Q: What does GGA-PBEsol give for hexagonal tungsten dinitride (P-6m2, hexagonal)?
A: The maximum zone-centre vibrational frequency of the computational cell is 1092 cm⁻¹.

Q: What does DFT-LDA give for monoclinic Ag2ZnGeSe2S2 (C2, monoclinic)?
A: The maximum zone-centre vibrational frequency of the computational cell is 356.7 cm⁻¹.

Q: What does HSE06+D3 give for monoclinic Ga2TeS (C2/m, monoclinic)?
A: The maximum zone-centre vibrational frequency of the computational cell is 337.2 cm⁻¹.

Task: estimate the r²SCAN result for rhombohedral Sr3As2O8 (R-3m, rhombohedral).
Answer: maximum zone-centre vibrational frequency of the computational cell 877.0 cm⁻¹

Q: What does HSE give for tetragonal LiAgZnBr4 (I-4, tetragonal)?
A: The maximum zone-centre vibrational frequency of the computational cell is 289.7 cm⁻¹ and the mixing enthalpy with respect to I-4 Ag2ZnBr4 and I-4 Li2ZnBr4 is 1.563 meV atom⁻¹.

Q: What does GGA-PBEsol give for tetragonal InGaAlBP4 (I-4, tetragonal)?
A: The maximum zone-centre vibrational frequency of the computational cell is 623.0 cm⁻¹ and the mixing enthalpy with respect to I-42m Ga2AlBP4 and I-42m In2AlBP4 is 4.354 meV atom⁻¹.

Q: What does r²SCAN give for ZnCd3S4 (P-43m)?
A: The maximum zone-centre vibrational frequency of the computational cell is 299.1 cm⁻¹ and the mixing enthalpy with respect to F-43m ZnS and F-43m CdS is 11.22 meV atom⁻¹.

When unstrained CuCrO2 (R-3m) is measured, the ordered moment is 2.8 μB (single crystal, for Cr, 5 K, neutron diffraction).
Task: estimate the GGA-PBEsol result for orthorhombic copper(I) chromite (Cmcm, orthorhombic) (+3% strain along [100], no Poisson relaxation).
Answer: maximum zone-centre vibrational frequency of the computational cell 698.3 cm⁻¹, maximum spin magnetic moment on a single atom 2.424 Bohr magnetons, energy difference ΔE with respect to the unstrained lattice 7.272 meV atom⁻¹ and uniaxial normal stress (compression negative) 7.267 GPa

Task: estimate the GGA-PBEsol result for tetragonal BaSrO2 (P4/mmm, tetragonal).
Answer: maximum zone-centre vibrational frequency of the computational cell 370.1 cm⁻¹

Task: estimate the SevenNet-l3i5 (machine-learned potential) result for monoclinic Ag4SiGeS6 (Cm, monoclinic).
Answer: maximum zone-centre vibrational frequency of the computational cell 526.1 cm⁻¹

Q: What does r²SCAN give for Bi2Rh (C2/m)?
A: The maximum zone-centre vibrational frequency of the computational cell is 130.3 cm⁻¹.

Q: What does r²SCAN give for tetragonal Fr2AsOCl5 (I4mm, tetragonal)?
A: The maximum zone-centre vibrational frequency of the computational cell is 872.3 cm⁻¹.